Simulation summary

| formula | symmetry | system | theory | cell volume per atom [A^3/atom] | expt. |
|---|---|---|---|---|---|
| AgZn5 | Cmmm | - | r2SCAN meta-GGA | 14.7 | - |
| zircon-type ScVO4 | I41/amd | - | r2SCAN meta-GGA | 11.7 | volume 11.79 Å³/atom (296 K, diffraction) |
| Sr2GaSi3 | P3m1, No. 156 | - | DFT (PBEsol) | 22.6 | - |
| CsBaP | P6_3/mmc, No. 194 | - | r²SCAN+rVV10 | 33.8 | - |
| L21 LaCu2In | - | - | r²SCAN+rVV10 | 19.8 | volume 20.14 Å³/atom (diffraction) |
| CaIr3BeB | P-6m2 | - | r2SCAN meta-GGA | 13.7 | - |
| Sr2Th2Cu4Si | P-3m1, No. 164 | - | r2SCAN meta-GGA | 26.4 | - |
| Be2PdS3 | P-4m2, No. 115 | - | r2SCAN meta-GGA | 15.9 | - |
| RbLiWO4 | P31c, No. 159 | - | r2SCAN meta-GGA | 18.1 | - |
| Li6MgO4 | P42/nmc | - | r2SCAN meta-GGA | 8.9 | - |
| SeBr2 | Pbcn | - | r²SCAN+rVV10 | 29.4 | - |
| potassium germanium chloride | R3c, No. 161 | - | r²SCAN+rVV10 | 28.6 | - |
| Pb2GeBr6 | P-31m | - | rev-vdW-DF2 | 33.6 | - |
| copper(II) sulfide | Amm2, No. 38 | - | DFT (PBEsol) | 16.2 | CuS (P63/mmc): volume 16.82 Å³/atom (55 K, diffraction) |
| CsAu3 | R-3m, No. 166 | - | r2SCAN meta-GGA | 31.3 | - |
| SrRh2O4 | Pmmn, No. 59 | - | r2SCAN meta-GGA | 13.2 | - |
| CuBeP | F-43m | - | LAK | 12.9 | - |
| Ir2ZnAl | P4/mmm | - | r2SCAN meta-GGA | 13.4 | - |
| Lu2RuTl | P4/mmm, No. 123 | - | r2SCAN meta-GGA | 21.9 | - |
| Hg2MoTe2O8 | P-1, No. 2 | - | r2SCAN meta-GGA | 18.9 | - |
| Zr4RhAs | I422, No. 97 | - | r²SCAN+rVV10 | 19.5 | - |
| NaMg2InS4 | Cmmm, No. 65 | - | r2SCAN meta-GGA | 19.1 | - |
| KY2CuS4 | Cmcm, No. 63 | - | r2SCAN meta-GGA | 22.7 | volume 22.50 Å³/atom (diffraction) |
| KPH2Se2 | C2/c, No. 15 | - | r²SCAN+rVV10 | 25.1 | - |
| NaAu2Bi | P6/mmm, No. 191 | - | r²SCAN+rVV10 | 33.0 | - |
| Hg3AsF6 | Immm, No. 71 | - | rev-vdW-DF2 | 25.1 | - |
| barium-I | - | - | r2SCAN meta-GGA | 65.0 | volume 63.44 Å³/atom (300 K, diffraction) |
| Li12BaHg | Fm-3c, No. 226 | - | r2SCAN meta-GGA | 24.1 | - |
| LiTc3Pd2 | R3m, No. 160 | non-spin-polarized | r2SCAN meta-GGA | 14.2 | - |
| Nb4TcTe4 | I4/m | - | r2SCAN meta-GGA | 23.1 | - |
| BeB2S4 | Pna2_1, No. 33 | - | r2SCAN meta-GGA | 14.1 | - |
| Hg3W7As2S12 | P-6 | - | HSE06 hybrid DFT | 28.1 | - |